Calculated properties

Crystal; Space group; System; measured; Method; Remark; Theoretical bandgap energy [eV]
ZrNH; P4/nmm; -; -; DFT (PBEsol); -; 0.0
Mn; P63/mmc; at 10 GPa, started as P63/mmc; Mn (phase not stated) at ambient pressure: band gap 0 eV (a metal, no gap); MS1; -; 0.0
SbGa3Se4Te2; No. 8; +1.6% axial strain in the [100] direction; -; GW (G₀W₀@PBEsol); -; 1.3
Hg3Zn3S4Se2; P3m1; -; -; hybrid DFT (HSE06); -; 0.7
Sr3V2O8; No. 166; +1.5% axial strain in the [1-100] direction; unstrained Sr3V2O8 (R-3m): optical gap 3.75 eV (powder, diffuse reflectance edge); optB86b-vdW; -; 3.6
Sr2ZnH6; No. 164; -; -; M06-SX; -; 2.6
VFeNi2; No. 123; -; -; LDA (VWN); doubtful; 0.0
Li2MgBeN2; No. 160; -; -; DFT (LDA); -; 2.4
Fe9Ge; No. 12; +0.8% axial strain in the [001] direction; -; PBEsol+DMFT; -; 0.0
MnBGe; No. 11; -; -; DFT (LDA); -; 0.0
Ba2SrZr3O9; No. 6; at the lattice parameters of Ba2SrTi3O9; -; hybrid DFT (HSE06); -; 5.1
Cu2PbAs2; I-42d; -; -; DFT (LDA); -; 0.0
HfZrSnO6; No. 156; -; -; AM05; -; 2.7
La6SbBi5; C2/m; +1.5% uniaxial strain along [100], other dimensions held; -; vdW-DF; -; 0.0
PdNi4Cu4In3; No. 156; under 6 GPa pressure; -; DFT (r2SCAN); -; 0.0
LaHfSbO6; No. 149; under biaxial strain of -0.5% in the (11-20) plane; -; DFT (PBEsol); -; 3.3